formula & space group & case & experimental value & theory & remark & result \\
\hline
ordered Sb$_{2}$Se$_{1.5}$Te$_{1.5}$ & Pm, No. 6 & sheet, 3 layers & - & PBE+D3 & doubtful & electron affinity 4.95 eV \\
In$_{3}$Ga$_{3}$Al$_{2}$N$_{8}$ & Pm, No. 6 & - & - & DFT (LDA) & doubtful: it includes the strain energy of another functional's geometry & energy of mixing from Ga3AlN4 and In3AlN4 in the Pmc21 structure 17.28 meV/atom \\
(100)-oriented GaB$_{2}$N$_{3}$ surface & Imm2, No. 44 & 6.8 Å film & - & HSE06@PBE & - & calculated band gap 3.37 eV \\
Cs$_{4}$PCl & Pmc2$_{1}$, No. 26 & neutral Cl vacancy defect (Vac$_\text{Cl}$), 24-atom cell, from the pure elements & - & PET-OMat-S (machine-learned potential) & - & formation energy 4.36 eV \\
TiCrCN & R3m, No. 160 & - & - & MACE-MPA-0 (machine-learned potential) & not the ground state & volume 8.8 Å³/atom \\
In$_{6}$Se$_{5}$S & Cm, No. 8 & sheet, 1 layer & - & DFT (LDA) & - & ionization potential 6.08 eV \\
B$_{8}$N$_{7}$P & Pm, No. 6 & Si substitutional on B (Si$_\text{B}$) (site 6 of 8), 12.5% Si & - & DFT-PBEsol & - & lattice constant a 4.716 Å; lattice constant b 2.684 Å; lattice constant c 9.007 Å; mean distance from the doped site to its 4 nearest neighbours 1.754 Å; change in volume per atom 7.048 % \\
(110)-oriented RuNiAl$_{3}$ surface & I4mm, No. 107 & 4.3 Å film & - & DFT-PBE & doubtful: it includes the strain energy of another functional's geometry & surface energy 1.64 J/m2 \\
ordered TiSi$_{0.5}$Ge$_{0.5}$ & P$\bar{6}$m2, No. 187 & - & - & DFT-PBEsol & - & volume 16.9 Å³/atom \\
Sb$_{2}$Te$_{3}$ & R$\bar{3}$m, No. 166 & sheet, 2 layers & - & PW91 & - & electron affinity 3.46 eV \\
ordered ZnS$_{0.5}$Se$_{0.5}$ & P3m1, No. 156 & P substitutional on Se (P$_\text{Se}$) (site 3 of 3), 11.1% P & - & DFT (LDA) & doubtful & calculated widest gap near the Fermi level 1.104 eV \\
MnTaSe$_{2}$Te$_{2}$ & P$\bar{6}$m2, No. 187 & Ni substitutional on Mn (Ni$_\text{Mn}$), 1 in 4 & - & MACE-MPA-0 (machine-learned potential) & not the ground state; doubtful: it includes the strain energy of another functional's geometry & substitution energy 0.34 eV \\
HfSO$_{5}$ & Pnma, No. 62 & - & - & DFT-PBE & - & formation energy -2.30 eV/atom \\
Pd3B & Pnma & - & - & r2SCAN+rVV10 & - & density of states within about 0.4 eV of the Fermi level 0.365 states/eV per atom \\
KH & Fm$\bar{3}$m, No. 225 & - & volume 23.15 Å³/atom (diffraction) & DFT-PBE & - & volume 23.2 Å³/atom \\
(11$\bar{2}$0)-oriented PtCoO$_{2}$ surface & R$\bar{3}$m, No. 166 & 8.4 Å film & - & DFT-PBEsol & - & density of states within about 0.2 eV of the Fermi level 0.557 states/eV per atom \\